Calculated properties

Compound; Symmetry; Case; experiment; Theory; Remark; Result
clean AlN(10-10); -; "O atom (in ClMoO2; bonded to Mo) of reacted MoO2Cl2 (split into ClMoO2 (on Al and N) and Cl (on Al)), at a coverage of 1.08/nm²"; -; r2SCAN ΔSCF on r2SCAN+rVV10 geometries; "not checked against measurements; other products may be lower"; "EB(O 1s) − EB(O 1s, O bonded to Mo in MoO₂Cl₂ gas) -3.15 eV; ΔBE_initial(O 1s) vs. O bonded to Mo in MoO₂Cl₂(g) -1.44 eV; screening contribution to the O 1s binding energy shift with respect to O bound to Mo in gaseous MoO₂Cl₂ -1.71 eV"
HfC; Fm-3m; H trapped at a vacancy of C, H next to 6 Hf, including the vacancy's formation, H taken from H2 gas, removed C referred to the pure element; -; r2SCAN+rVV10 on rescaled r2SCAN geometries; not checked against measurements; "energy of solution ΔE_sol (ZPE not included) 0.56 eV; energy of dissolution (r2SCAN ZPVE included) 0.56 eV"
SiO₂ (amorphous, 4.1 surface OH per nm²); -; "Si atom (in a molecule with no bond to the surface; bonded to 2 H and 2 N) of intact adsorbed SiH2(NHtBu)2, at a coverage of 0.69/nm²"; -; HSE06 ΔSCF on r2SCAN+rVV10 geometries; "not checked against measurements; one small patch, and a learned potential made the glass; the surface is metastable, as it has a lower form"; core-level Si 2p3/2 binding-energy shift (relative to Si bonded to 2 H and 2 N in gaseous SiH2(NHtBu)2) 0.14 eV
L12 lanthanum tristannide; Pm-3m, #221; -; electron–phonon coupling constant 0.8 (by McMillan's formula, experimental value quoted from Toxen et al.); DFT (PBEsol); "not checked against measurements; the lattice has imaginary phonons at 295 K in one or more functionals"; "λ 0.836; transport electron-phonon coupling constant λtr 0.837; logarithmic average phonon frequency ω_log 9.10 meV"
the reaction Ti(N(CH3)2)2Cl2* + AlH2* → Ti(N(CH3)2)2Cl* + AlH2Cl* on Al-terminated γ-TiAl(110); -; -; -; rev-vdW-DF2; "this method puts whole depositions too far uphill; a bond is so stretched that an adsorbate may be little more than its pieces"; reaction energy with each species adsorbed separately -0.22 eV
gaseous MoCl(CO)5; -; name: pentacarbonylchloromolybdenum; -; ωB97X-D3(BJ); -; largest angle subtended at Mo by C and Cl 180 deg
HfO₂, tetragonal, S.G. P42/nmc; -; epitaxial constraint: polar phase (111), biaxial strain 0%, orientation chosen by lowest energy for this phase; -; DFT-LDA; "the same calculation in r2SCAN+rVV10 missed its lab check; functionals disagree widely"; "orientationally averaged static dielectric constant, clamped cell 57.6; clamped out-of-plane static dielectric constant, with the fourfold axis tilted about 55° from the normal 62.5; minimum principal static dielectric constant (clamped, constant strain) 18.0; intermediate principal component of the static permittivity tensor (clamped) 66.8; maximum principal value of the clamped static dielectric tensor (constant strain) 87.9"
clean Pt(111); -; tetrakis(dimethylamido)molybdenum adsorbed, A = 1.07 nm², P = 10 Pa; -; transition-state theory on r2SCAN+rVV10; its electronic state is in doubt; log10(equilibrium coverage) of the molecularly adsorbed species at 250 °C, as a fraction of sites and with reactions neglected 0.0